Simulation summary

crystal	symmetry	case	functional	remark	workfunction [eV]	experimental value
L10 NiFe(110) surface	-	7.0 Å thick	DFT (r2SCAN)	-	4.61	-
TaWS2Se2	Cm	two-dimensional structure, 1L	DFT-LDA	-	5.82	-
Pt	-	slab model of the (001) surface, approximately 10 Å thick, with Ni on the outermost Pt sites	DFT-LDA	-	4.99	-
fluorite-type AuGa2(111) surface	-	3.5 Å thick	PBEsol+D3	-	4.31	-
WMo(001) surface	P21/m	20.5 Å thick	DFT (r2SCAN)	-	4.33	-
MgRh	-	(110) film, about 11 Å thick, with Au for the outermost Rh	PBE+SOC	-	4.08	-
CrB-type SrSi	Cmcm	(001) surface, 10.1 Å film	DFT (PBE)	-	2.90	-
TaSiAs(100) surface	P4/nmm	7.0 Å thick	DFT (PBE)	-	4.48	-
Co	-	slab model of the (111) surface, approximately 10 Å thick, with Cu on the outermost Co sites	DFT (PBE)	-	4.97	-
IrSi	-	(100) film, about 8 Å thick	DFT (r2SCAN)	-	5.08	-
ZrTiN2	P4/mmm	(110) surface, 8.9 Å film	DFT (PBE)	-	2.29	-
Nb2AlC MAX phase(10-10) surface	P63/mmc	8.0 Å thick	DFT (r2SCAN)	-	4.20	-
loellingite FeAs2(010) surface	-	14.7 Å thick	DFT (PBE)	-	4.79	-
Hf2S(10-10) surface	P63/mmc	11.6 Å thick	DFT (PBE)	-	3.43	-
InGaSe2(110) surface	P4/mmm	8.5 Å thick	DFT (PBE)	doubtful: the k-mesh, or the interpolation on it, may be too coarse	4.48	-
WC-type TaC(11-20) surface	-	10.6 Å thick	RPBE	-	3.96	TaC (Fm-3m): work function = 4.38 eV
pyrite CuS2(001) surface	-	11.6 Å thick	DFT (PBE)	-	5.19	-
TlGaSeTe	-	sheet	DFT (r2SCAN)	doubtful	4.90	-
C49 HfSi2(001) surface	Cmcm	7.3 Å thick	DFT (PBE)	-	4.42	HfSi2 (Cmcm): work function = 4.51 eV (298 K)
ScCoSi(010) surface	Pnma	8.0 Å thick	DFT (PBE)	-	4.07	-
Al2Cu(110) surface	Pmmm	4.3 Å thick	DFT (PBEsol)	-	4.44	-
Ga2CO(11-20) surface	P3m1	9.9 Å thick	PBE+D3	doubtful	4.93	-
In2AsBi	P4mm	two-dimensional structure, 1L	DFT (r2SCAN)	doubtful	4.25	-
PtPdSi2(010) surface	Pmn21	11.1 Å thick	DFT (PBEsol)	-	4.92	-
YTe3	Cmcm	two-dimensional structure, 1L	PBE+D3(BJ)	-	4.74	-
TiSi(100) surface	Cmmm	10.9 Å thick	DFT (PBE)	-	3.87	-
MoP4(001) surface	C2/c	5.5 Å thick	DFT-LDA	-	5.38	-
CuSe	Pmmn	two-dimensional structure, 1L	PBE+D3	-	4.87	-
rock-salt TiN(110) surface	Fm-3m	4.5 Å thick	DFT (r2SCAN)	-	3.13	TiN (Fm-3m): work function = 3.74 eV (approximate value)
SrFe2As2	I4/mmm	(101) surface, 3.8 Å film	DFT (r2SCAN)	doubtful	4.48	-
Ca2N(11-20) surface	R-3m	9.0 Å thick	DFT (r2SCAN)	-	2.27	Ca2N (R-3m): work function = 3.5 eV (photoemission)
hcp Sc(0001) surface	P63/mmc	10.2 Å thick	DFT (PBEsol)	-	3.54	Sc (P63/mmc): work function = 3.5 eV